Simulation summary

* BeSiO₃ (Cc, monoclinic), spin-unpolarized: r²SCAN calculated direct gap E_g^dir 6.16 eV
* NbS3-I (P-1): HSEsol calculated direct gap E_g^dir 1.40 eV, ρ 4.08 g/cm3, energy relative to the most stable decomposition products -13 meV per atom; vs experimental value: density = 4.143 g/cm³ (distorted ZrSe3 type); NbS3 (type II, P21/m): band gap = 0.38 eV (Peierls (CDW) gap 2Δ, below the Peierls transition, resistivity)
* BaBeTiO4 (Cm): HSE calculated direct gap E_g^dir 5.93 eV
* KLiMg2Bi2 (P4/nmm): HSEsol calculated direct gap E_g^dir 1.18 eV, ρ 4.88 g/cm3
* α-BiB₃O₆ (C2, monoclinic): r2SCAN+D4 calculated direct gap E_g^dir 4.85 eV
* LiGaS2 (Pmc21): HSE calculated direct gap E_g^dir 3.40 eV; vs experimental value: LiGaS2 (orthorhombic Pna21): band gap = 4.15 eV (single crystal, optical absorption)
* Rb₄CoS₄ (P4̄2₁c, tetragonal): r²SCAN calculated direct gap E_g^dir 0.80 eV
* Ag3VO4 (I-42m): r2SCAN+U calculated direct gap E_g^dir 1.13 eV